First-principles data

At the MACE-MPA-0 (machine-learned potential) level, ordered Si0.5Ge0.25Sn0.25 (P3m1, no. 156) (+0.5% uniaxial strain along [0001]) shows a V/N of 24.7 Å^3/atom. According to MACE-MPA-0 (machine-learned potential), ordered Hf0.5Ti0.5O2 (P2_1/m, no. 11) has a V/N of 11.0 Å^3/atom. According to MACE-MPA-0 (machine-learned potential), ordered W0.5Mo0.5B2 (P-6m2, no. 187) has a V/N of 9.3 Å^3/atom. According to GGA-PBEsol, Ag2SnWO6 (R-3, no. 148) has a V/N of 11.9 Å^3/atom. According to rev-vdW-DF2, In2GaSeS3 (P3m1, no. 156) has a V/N of 25.2 Å^3/atom. At the GGA-PBE level, Ni3Zn2Al (P4/mmm) (-2.4% uniaxial strain along [110]) shows a V/N of 12.1 Å^3/atom. At the PET-OMat-S (machine-learned potential) level, Pt4Au3 (R3m, no. 160) (+1% uniaxial strain along [0001]) shows a V/N of 16.5 Å^3/atom. According to GGA-PBEsol, Pb3Ti3WO12 (R3, no. 146) has a V/N of 17.6 Å^3/atom. At the MACE-MPA-0 (machine-learned potential) level, LuScSi2O7 (C2) (-3% biaxial strain in the (001) plane) shows a V/N of 11.9 Å^3/atom. At the Stillinger-Weber (force field) level, ordered Cd0.6Zn0.4S (R3m, no. 160) (+1% uniaxial strain along [11-20]) shows a V/N of 22.7 Å^3/atom. At the GFN1-xTB (tight binding) level, diamond (carbon) (+1% biaxial strain in the (110) plane) shows a V/N of 5.7 Å^3/atom. Experimentally, unstrained C (Fd-3m) has a volume of 5.67 Å³/atom (313 K, diffraction). According to SevenNet-0 (machine-learned potential), ordered SrHf0.5Ti0.5O3 (P4/m, no. 83) (-1% uniaxial strain along [001]) has a V/N of 13.1 Å^3/atom. According to GGA-PBEsol, Ga6N3P2As (P3m1, no. 156) (-2.4% biaxial strain in the (0001) plane) has a V/N of 15.3 Å^3/atom. At the GGA-PBEsol level, ordered YRe2Si0.5Ge0.5C (Amm2, no. 38) (-0.8% biaxial strain in the (001) plane) shows a V/N of 15.4 Å^3/atom. According to MACE-MPA-0 (machine-learned potential), Pb3Se2Te (P-3m1) (-1.5% biaxial strain in the (0001) plane) has a V/N of 31.4 Å^3/atom. At the PET-OMAD-S (machine-learned potential) level, Sn3SeTe2 (P-3m1, no. 164) (+2.4% biaxial strain in the (0001) plane) shows a V/N of 29.8 Å^3/atom. At the r²SCAN level, CoNi3 (P6_3/mmc, no. 194) shows a V/N of 10.6 Å^3/atom. At the rigid-ion Morse (force field) level, ordered Ba0.875Ca0.125ZrO3 (Pm-3m, no. 221) shows a V/N of 14.7 Å^3/atom. At the GGA-PBE level, Zn3S2Te (I-4m2, no. 119) (-4.5% biaxial strain in the (001) plane) shows a V/N of 22.1 Å^3/atom. According to LDA, Cr3Co3Ir2 (P-6m2) (+1.6% biaxial strain in the (0001) plane) has a V/N of 11.4 Å^3/atom. According to r²SCAN, Rb3TaNb2O9 (Cm, no. 8) has a V/N of 13.7 Å^3/atom. According to MACE-MPA-0 (machine-learned potential), SnGeSi6 (R3m) has a V/N of 22.4 Å^3/atom. At the SevenNet-l3i5 (machine-learned potential) level, ordered Hg0.5Zn0.5S0.75Se0.25 (P3m1, no. 156) shows a V/N of 24.4 Å^3/atom. At the optB88-vdW level, ordered W0.75Mo0.25S1.5Se0.5 (P3m1, no. 156) (+3% uniaxial strain along [11-20]) shows a V/N of 19.4 Å^3/atom. At the PBE+U level, Li2Eu3Ni6 (Im-3m, no. 229) shows a V/N of 16.7 Å^3/atom. According to LDA, lithium indium telluride (P3m1, no. 156) has a V/N of 30.7 Å^3/atom. At the MACE-MPA-0 (machine-learned potential) level, MnFePt6 (P4/mmm, no. 123) shows a V/N of 15.1 Å^3/atom. According to r²SCAN, smithsonite (ZnCO3) (R-3c) has a V/N of 9.3 Å^3/atom. Measurements on it find a volume of 9.39 Å³/atom (diffraction). According to GGA-PBE, Ru11Pt (Pmm2, no. 25) has a V/N of 13.9 Å^3/atom. According to SCAN, Ba3ZrTi2O9 (P4mm) (-1% biaxial strain in the (001) plane) has a V/N of 13.4 Å^3/atom. According to PET-OMAD-S (machine-learned potential), ordered Sn0.25Ge0.25Si0.5O2 (P1, no. 1) has a V/N of 17.7 Å^3/atom. According to GGA-PBEsol, L12 Fe3Pt (Pm-3m) (+1.2% biaxial strain in the (001) plane) has a V/N of 12.6 Å^3/atom. Experimentally, unstrained Fe3Pt (Pm-3m) has a volume of 12.97 Å³/atom (diffraction).